DFT results

Task: estimate the PBE0@PBE result for GaAl₂N₃ (C222, orthorhombic) (+1% biaxial strain in the (100) plane).
Answer: calculated VBM–CBM gap 5.09 eV
As measured, GaAl2N3 (alloy, P63mc) has a band gap of 4.87 eV (film, optical transmittance and reflectance).

Q: What does DFT (PBEsol) give for layered LiCoO₂ (R3̄m, rhombohedral) (-1% biaxial strain in the (11-20) plane) (remark: without LO-TO splitting)?
A: The highest phonon wavenumber at q = 0 (without LO–TO splitting) is 595 cm⁻¹.
As measured, unstrained LiCoO2 (rhombohedral layered, R-3m) has a highest zone-centre phonon of 595 cm⁻¹ (Raman spectroscopy).

Task: estimate the MACE-MPA-0 (machine-learned potential) result for Ni₂PAs (Amm2, orthorhombic) (Amm2 order with 61% unlike pairs).
Answer: mean atomic volume 13.6 Å³ per atom

Q: What does WC give for InGaAl2N4 (P3m1)?
A: The calculated E_g (direct) is 1.204 eV.